DFT results

[SCAN] Mg4Pb4S7Se (C2/m): computed widest gap in the density of states around E_F = 0.863 eV, computed ε(lowest unoccupied) − ε(highest occupied) = 0.863 eV
[PBE0] Bi2Cs5K (P-6m2), Rb dopant on a K site, 1 in every 4 substituted: computed widest gap in the density of states around E_F = 0.867 eV, computed ε(lowest unoccupied) − ε(highest occupied) = 0.867 eV
[DD-r²SCANH] LuCuO3 (Pnma), F substituting for O (next to 2 Cu), 1 in 24: computed widest gap in the density of states around E_F = 0.355 eV, computed ε(lowest unoccupied) − ε(highest occupied) = 0.355 eV, total magnetic moment per cell = 1 μ_B, maximum local spin moment = 0.387 μ_B
[HSE] ZnSnSb2 (zinc tin antimonide) (I-42d), Li_Zn defect, 1/8 substitution: computed widest gap in the density of states around E_F = 0.549 eV, computed ε(lowest unoccupied) − ε(highest occupied) = 0.000 eV; vs observed: undoped ZnSnSb2 (chalcopyrite, I-42d): band gap = 0.4 eV
[HSEsol] chalcopyrite lithium aluminum telluride, Ga_Al defect, 1/16 substitution: computed widest gap in the density of states around E_F = 2.925 eV, computed ε(lowest unoccupied) − ε(highest occupied) = 2.925 eV
[GGA-PBEsol] K2NiF4-type Ba2ZrO4, In_Zr defect, 1/5 substitution (remark: doubtful: the moment doesn't fit the electron count, so bands are partly filled on this k-mesh): computed widest gap in the density of states around E_F = 3.523 eV, computed ε(lowest unoccupied) − ε(highest occupied) = 0.000 eV
[GGA-PBEsol] Ga7P6As (Cm) (remark: doubtful: it relaxed to a cell whose proportions differ from the given one's by over 8%): computed widest gap in the density of states around E_F = 1.429 eV, computed ε(lowest unoccupied) − ε(highest occupied) = 1.429 eV
[HSE] Hf2TiS5Se, 2D slab: computed widest gap in the density of states around E_F = 1.365 eV, computed ε(lowest unoccupied) − ε(highest occupied) = 1.365 eV
[r²SCAN+SOC] GaAlBP3 (P3m1), As_P defect (next to 1 B), 1/27 substitution: computed widest gap in the density of states around E_F = 1.206 eV, computed ε(lowest unoccupied) − ε(highest occupied) = 1.206 eV
[GGA-PBEsol] NaSrVF6 (P312), neutral Na_i defect, supercell of 27 atoms: computed widest gap in the density of states around E_F = 4.790 eV, computed ε(lowest unoccupied) − ε(highest occupied) = 0.000 eV
[DD-RSH-CAM] LiBaBO3 (P21/c): computed widest gap in the density of states around E_F = 8.343 eV, computed ε(lowest unoccupied) − ε(highest occupied) = 8.343 eV
[r²SCAN] InGa2AlP4 (Pmm2), Mg_In defect, 1/4 substitution: computed widest gap in the density of states around E_F = 1.753 eV, computed ε(lowest unoccupied) − ε(highest occupied) = 0.000 eV
[GGA-PBEsol] ordered In1.5Al0.5O3 (P-6m2), neutral Al_In defect (5-fold site), supercell of 30 atoms: computed widest gap in the density of states around E_F = 1.269 eV, computed ε(lowest unoccupied) − ε(highest occupied) = 1.269 eV
[DFT-LDA] θ-alumina, Pb_Al defect (4-fold site), 1/16 substitution: computed widest gap in the density of states around E_F = 2.433 eV, computed ε(lowest unoccupied) − ε(highest occupied) = 0.000 eV; vs observed: undoped Al2O3 (θ, C2/m): band gap = 7.4 eV
[HSE] alpha-silver gallium oxide, Ru_Ga defect, 1/7 substitution (remark: doubtful): computed widest gap in the density of states around E_F = 1.469 eV; vs observed: undoped AgGaO2 (α, R-3m): band gap = 2.4 eV
[r²SCAN+rVV10] β-hafnium molybdate (C2/c), Zr_Hf defect, 1/4 substitution: computed widest gap in the density of states around E_F = 3.309 eV, computed ε(lowest unoccupied) − ε(highest occupied) = 3.309 eV
[DFT-LDA] Be2Cd2Zn3S7 (Cm), Ga substituting for Zn (site 3 of 3), 1 in 6: computed widest gap in the density of states around E_F = 1.518 eV, computed ε(lowest unoccupied) − ε(highest occupied) = 0.000 eV
[B3LYP] Sr2GeO4 (strontium orthogermanate) (Ama2): computed widest gap in the density of states around E_F = 5.193 eV, computed ε(lowest unoccupied) − ε(highest occupied) = 5.193 eV
[PBE0] Ga2Al3As3Sb2 (Imm2): computed widest gap in the density of states around E_F = 2.004 eV, computed ε(lowest unoccupied) − ε(highest occupied) = 2.004 eV
[HISS] RbNbAsO5Cl (P4/nmm), Mo_Nb defect, 1/4 substitution: computed widest gap in the density of states around E_F = 4.037 eV, computed ε(lowest unoccupied) − ε(highest occupied) = 4.037 eV, total magnetic moment per cell = 1 μ_B, maximum local spin moment = 0.506 μ_B
[r²SCAN] Ga7P4As3 (Cm), Si_Ga defect (site 7 of 7), 1/14 substitution: computed widest gap in the density of states around E_F = 1.285 eV, computed ε(lowest unoccupied) − ε(highest occupied) = 0.000 eV
[DD-RSH-CAM] ordered Hg0.25Zn0.75S (P-43m), Cd_Hg defect, 1/4 substitution: computed widest gap in the density of states around E_F = 3.028 eV, computed ε(lowest unoccupied) − ε(highest occupied) = 3.028 eV
[RS-DDH] Ni3V2O8 (Cmce), N substituting for O (site 2 of 3), 1 in 16: computed widest gap in the density of states around E_F = 0.990 eV, computed ε(lowest unoccupied) − ε(highest occupied) = 0.980 eV, total magnetic moment per cell = 11 μ_B, maximum local spin moment = 1.659 μ_B; vs observed: undoped Ni3V2O8 (Kagome staircase, commensurate antiferromagnetic state, Cmce): band gap = 2.35 eV (single crystal, 1.6 K, optical absorption)
[DFT-LDA] ordered Mg0.25Zn0.75Te (Amm2): computed widest gap in the density of states around E_F = 1.090 eV, computed ε(lowest unoccupied) − ε(highest occupied) = 1.090 eV; vs observed: Mg0.25Zn0.75Te (alloy, F-43m): band gap = 2.4 eV (UV-vis-NIR transmittance)
[HSE] Fr5RbH2Cl4 (P3m1), two solute atoms far from each other: computed widest gap in the density of states around E_F = 3.602 eV, computed ε(lowest unoccupied) − ε(highest occupied) = 3.602 eV, defect pairing energy (negative when pairing is favourable) = 0.017 eV
[LAK] GeSi11 (P31m), neutral Li_i defect, supercell of 36 atoms: computed widest gap in the density of states around E_F = 0.966 eV, computed ε(lowest unoccupied) − ε(highest occupied) = 0.000 eV
[HSE] Al3PO7 (R3m), neutral V_Al defect, supercell of 33 atoms: computed widest gap in the density of states around E_F = 4.567 eV, computed ε(lowest unoccupied) − ε(highest occupied) = 2.019 eV, total magnetic moment per cell = 3 μ_B, maximum local spin moment = 0.692 μ_B
[evGW@r²SCAN] AgAlTe2 (I-42d), B substituting for Al, 1 in 8: computed widest gap in the density of states around E_F = 2.101 eV, computed ε(lowest unoccupied) − ε(highest occupied) = 2.101 eV; vs observed: undoped AgAlTe2 (chalcopyrite, I-42d): band gap = 2.27 eV (direct)
[DD-r²SCANH] Li5HF4 (R-3m): computed widest gap in the density of states around E_F = 9.033 eV, computed ε(lowest unoccupied) − ε(highest occupied) = 9.033 eV
[HSEsol] ScAlTa2O8 (P2/m), Hg_Al defect, 1/4 substitution: computed widest gap in the density of states around E_F = 2.283 eV, computed ε(lowest unoccupied) − ε(highest occupied) = 1.499 eV, total magnetic moment per cell = 1 μ_B, maximum local spin moment = 0.266 μ_B
[HSE] wurtzite-derived zinc silicon nitride, Br_N defect (site 1 of 2), 12.5% Br-doped (remark: doubtful: the cells may differ in a second way, such as a distortion that only some of them made, so their differences needn't come from the stated change): computed widest gap in the density of states around E_F = 1.808 eV, computed ε(lowest unoccupied) − ε(highest occupied) = 1.778 eV
[HSE] Ga2AlP3 (Cm), neutral V_P defect (site 3 of 6), supercell of 36 atoms (remark: doubtful: a missing or small moment may come from starting with too little spin, or none): computed widest gap in the density of states around E_F = 1.494 eV, computed ε(lowest unoccupied) − ε(highest occupied) = 0.000 eV, total magnetic moment per cell = 0.000 μ_B, maximum local spin moment = 0.000 μ_B